crystal & symmetry & system & method & remark & top optical phonon [cm⁻¹] & expt. \\
\hline
MoB$_{2}$ & P6$_{3}$/mmc & - & PET-OMAD-S (machine-learned potential) & without LO-TO splitting & 751 & - \\
TaMoC$_{2}$ & R3m & - & DFT-PBEsol & without LO-TO splitting & 645 & - \\
L21 AlPd$_{2}$Hf & - & under 8 GPa & PET-OMAD-S (machine-learned potential) & without LO-TO splitting & 263 & - \\
Hf2ZrC2N & P-3m1 & - & PET-OMAD-S (machine-learned potential) & without LO-TO splitting & 644 & - \\
hexagonal diamond Si & P6$_{3}$/mmc & sheared by +1.5% between the [1-100] and [11-20] axes & DFT-PBEsol & without LO-TO splitting & 505 & unstrained Si (4-layer polytype, P63/mmc): highest zone-centre phonon = 516 cm⁻¹ (powder, Raman at room temperature) \\
rock-salt CaSe & Fm-3m & - & DFT-PBEsol & without LO-TO splitting & 182 & highest zone-centre phonon = 168 cm⁻¹ (single crystal, infrared reflection) \\
ordered Cd$_{0.5}$Hg$_{0.5}$S & P3m1 & - & DFT-PBEsol & without LO-TO splitting & 290 & - \\
Heusler Ga$_{2}$IrLi & - & under 6 GPa & PET-OMAD-S (machine-learned potential) & without LO-TO splitting & 394 & - \\
half-Heusler PtHfGe & - & - & PET-OMAD-S (machine-learned potential) & without LO-TO splitting & 181 & - \\
alpha-Sn & Fd-3m & (001) in-plane biaxial strain of +1%, no out-of-plane cell relaxation & DFT-PBEsol & without LO-TO splitting & 179 & Sn (diamond cubic (alpha-Sn), Fd-3m): highest zone-centre phonon = 198 cm⁻¹ (film, 300 K, Raman spectroscopy) \\
ordered Cd$_{0.5}$Mg$_{0.5}$S & P3m1 & - & PET-OMAD-S (machine-learned potential) & without LO-TO splitting & 325 & - \\
rock-salt SrS & - & - & DFT-PBEsol & without LO-TO splitting & 185 & zone-centre TO phonon = 194 cm⁻¹ (NaCl type) \\
antifluorite K$_{2}$Se & - & - & DFT-PBEsol & without LO-TO splitting & 125 & - \\
ferroelectric NbLiO$_{3}$ & R3c & - & PET-OMAD-S (machine-learned potential) & without LO-TO splitting & 864 & NbLiO3 (R-3): highest zone-centre phonon = 738 cm⁻¹ (powder, Raman scattering) \\
lithium nitrate & R3̄c & - & DFT-PBEsol & without LO-TO splitting & 1410 & highest zone-centre phonon = 1385 cm⁻¹ (single crystal, polarized Raman spectroscopy) \\
2H-SnS2 & P-3m1 & - & PBE+D3(BJ) & without LO-TO splitting & 334 & highest zone-centre phonon = 339 cm⁻¹ (single crystal, room-temperature far-infrared reflectivity) \\